SevenNet-0 (machine-learned potential) gives Bi2 Co1 O6 Ru1 in P4/mmm, tetragonal a lowest zone-center optical phonon frequency (negative if imaginary) of -279.8 cm⁻¹.

HSE06 gives O8 Ti1 Zr3 in I4/mmm, tetragonal a calculated minimum direct band gap of 3.316 eV.

PBE gives C3 Fe15 Ga2 Sm2 in R-3m, rhombohedral a length of lattice vector a of 8.725 angstrom and a cell parameter along the c axis of 12.58 angstrom.

r2SCAN predicts that an ultrathin sheet of Mo1 S2 Te2 W1 (strained +2% along both in-plane axes) (remark: doubtful) has a directionally averaged hole effective mass (harmonic mean) of 0.474 m_0.

r2SCAN gives O6 Ru1 Sr2 Ti1 in P4/mmm, tetragonal (+1.2% (100) biaxial strain) an average volume per atom of 12.3 A^3/atom.

PBE gives HfN in P63/mmc (+1.2% uniaxial strain along [0001]) an average volume per atom of 11.7 A^3/atom. As measured, unstrained HfN (Fm-3m) has a volume of 11.53 Å³/atom (diffraction).

r²SCAN+rVV10 gives C2 Nb1 Ti1 in R-3m, rhombohedral a DOS within ~0.2 eV of E_F of 0.296 states/eV per atom and a mean Fermi velocity ⟨v_F⟩ of 6.590 10⁵ m/s.

PBEsol predicts that Nb3 W4 in C2/m, monoclinic (same cell size and shape as W4Mo3) has a DOS within ~0.2 eV of E_F of 0.465 states/eV per atom.

PBEsol predicts that Ca1 P2 Zn2 in P-3m1, trigonal (-1% [0001] uniaxial strain) has a length of lattice vector a of 3.994 angstrom, a cell parameter along the c axis of 6.666 angstrom, a ρ_calc of 4.198 g/cm^3, a mean nearest-neighbour distance of 2.506 angstrom, a shortest center-to-vertex distance in the Zn coordination polyhedron of 2.410 angstrom and a maximum first-shell bond length around zinc of 2.490 angstrom. In the lab, unstrained Ca1 P2 Zn2 (trigonal P-3m1 Zintl phase) shows a = 4.038, c = 6.836 Å (powder X-ray diffraction refinement).

PET-OMat-S (machine-learned potential) predicts that O3 Pb1 Zr1 in Amm2, orthorhombic (-0.8% (010) biaxial strain) has a ΔE vs. the undeformed cell of 1.178 meV per atom and an average in-plane stress (tensile positive) of -1.634 GPa.

WC gives a sheet of NiO2 a lowest zone-center optical phonon frequency (negative if imaginary) of 489.4 cm⁻¹.

GFN1-xTB (tight binding) predicts that Ge3 Si4 Sn1 in Pm, monoclinic (-1% (001) biaxial strain) has an average volume per atom of 23.6 A^3/atom.

revPBE gives Cr1 N1 in Fm-3m, cubic (same cell size and shape as NbN) a magnetic moment per atom of 1.46 Bohr magnetons per atom.

PBE predicts that LiAg2F6 in P321 has a calculated band-gap energy of 0.00 eV.

PBE predicts that Ge1 O4 Si1 in C2, monoclinic (+2.4% [100] uniaxial strain, lateral dimensions fixed) has a mean nearest-neighbour distance of 1.684 angstrom, a shortest center-to-vertex distance in the O coordination polyhedron of 1.625 angstrom and a maximum first-shell bond length around oxygen of 1.771 angstrom.

LDA gives Al4 Ba1 in I4/mmm, tetragonal (+1.5% (001) biaxial strain) a strain perpendicular to the (001) plane of -0.968 %.